- Cs2ThCl6 (cesium thorium chloride) (No. 225), start: r²SCAN: G0W0 from r2SCAN least direct gap by G0W0 from r2SCAN 8.03 eV, excess of the least direct gap over the band gap by G0W0 from r2SCAN 0.00 eV
- Cs13Bi3F4 (cesium bismuth fluoride) (No. 229): the learned potential PET-MAD, at its own relaxed structure and not DFT's volume, as a learned potential alone relaxes it 43.84 Å³ per atom, formation energy, as a learned potential alone relaxes it -1.399 eV per atom, energy above rivals, as a learned potential alone relaxes it 50 meV per atom
- LiCoF4 (lithium cobalt fluoride) (No. 9): DFT-r2SCAN volume 11 Å³/atom [measured: LiCoF4 (P21/c): volume = 10.65 Å³/atom (diffraction)]
- Ac6OsI10 (actinium osmium iodide) (No. 2): r2SCAN+rVV10 magnetic moment 0.0 μB/atom
- SrNb3O6 (strontium niobium oxide) (No. 189): DFT-r2SCAN volume 14 Å³/atom
- MnVBO4 (Pnma): DFT-r2SCAN (remark: the magnetic order is undecided) largest atomic moment 4.09 μB, magnetisation 0.00 T, lead of parallel spins over the best other order -35 meV per magnetic atom
- Li3NpN3 (lithium neptunium nitride) (No. 221): DFT-r2SCAN largest atomic moment 1.21 μB, magnetisation 0.00 T, lead of parallel spins over the best other order -63.8 meV per magnetic atom
- CrVO3 (chromium vanadium oxide) (No. 161): r2SCAN+rVV10 calculated band gap 0.0 eV
- Rb3MnO4 (rubidium manganese oxide) (No. 11): r2SCAN+U density 3.79 g/cm³
- Rb2SnI (rubidium tin iodide) (No. 121): DFT-HSE06 calculated least direct gap 1.71 eV
- Na2PuF6 (sodium plutonium fluoride) (No. 150): DFT-r2SCAN formation energy -3.5 eV/atom
- AcRhP (actinium rhodium phosphide) (No. 194): r2SCAN+rVV10 density 9.11 g/cm³, cohesive energy 5.70 eV/atom, states at Fermi level 0.689 per eV per atom